Computed values

Within DD-RSH-CAM, SnGe2Te3 in Cm is found to have a computed maximum gap around the Fermi energy of 0.478 eV and a computed HOMO-LUMO energy gap ΔEHL of 0.478 eV. H_N (next to 3 Hf and 3 Zr) in ZrHf2N2 in R3m, No. 160 (1 in 14) was studied in r2SCAN, where its lattice parameter a equals 3.222 Å, its lattice constant c equals 23.40 Å, its mean dopant–neighbour distance over the 6 closest atoms equals 2.333 Å and its ΔV_atom/V_atom equals 0.002 %. V_Cu^0 (next to 4 Ag and 8 Cu) in Cu3Ag2 in P42/m, No. 84 (30-atom cell, Ag-rich) was studied in r2SCAN+D3(BJ), where its formation energy E_f equals 1.2 eV. Hf5Ru4In in P4/mmm was studied in PET-OMat-S (machine-learned potential), where its elastic modulus C44 equals 57.60 GPa, its Poisson's ratio (Hill) equals 0.302, its polycrystalline longitudinal sound velocity equals 4.218 km s⁻¹, its transverse elastic wave velocity in the polycrystal equals 2.247 km s⁻¹ and its elastic Debye temperature θD equals 284.2 K. Within LDA, Se_F in Cs3SO4F in P-43m, No. 215 (1 in 4) is found to have a computed maximum gap around the Fermi energy of 3.297 eV and a computed HOMO-LUMO energy gap ΔEHL of 0.000 eV. Cu_Mn in SnMnCs2Te4 in P-1, No. 2 (1 in 4) was studied in PBE0 (remark: doubtful: the moment doesn't fit the electron count, so bands are partly filled on this k-mesh), where its computed maximum gap around the Fermi energy equals 1.381 eV, its computed HOMO-LUMO energy gap ΔEHL equals 0.000 eV, its total magnetization of the cell equals 15 μB and its largest local magnetic moment (spin contribution) equals 4.467 μB. Experiment gives bulk TeO3 (VF3-type rhombohedral (phase I, beta-TeO3), R-3c) a band gap of 3.25 eV (powder). Within HSE06, a beta-TeO3(10-10) slab (7.2 Å film) is found to have a computed energy gap of 2.4 eV. Ir_Co^0 in Co3Ir3W2 in P-6m2, No. 187 (24-atom cell) was studied in HSE06 (remark: doubtful), where its total magnetization of the cell equals 11.99 μB. RhAl11O18 in P1, No. 1 (middle pair) was studied in PBEsol (remark: doubtful: the cells may differ in a second way, such as a distortion that only some of them made, so their differences needn't come from the stated change), where its pair binding energy (negative = bound) equals 1.393 eV. BeNaAgSnSe4 in I-4 was studied in r2SCAN, where its hole effective mass mh* harmonically averaged over directions equals 1.017 mₑ and its mixing enthalpy with respect to I-42m BeAg2SnSe4 and I-42m BeNa2SnSe4 equals 0.546 meV atom⁻¹. Within LDA, V_P^0 (site 2 of 4) in GaIn2P2As in Pm, No. 6 (24-atom cell, from the pure elements) (remark: doubtful: it includes the strain energy of another functional's geometry) is found to have a formation energy E_f of 2.6 eV. Within HSE06, an In2CoSc3(110) slab in P4/mmm, No. 123 (4.5 Å film) (remark: doubtful: it includes the strain energy of another functional's geometry) is found to have a surface energy per unit area of 1.3 J m⁻².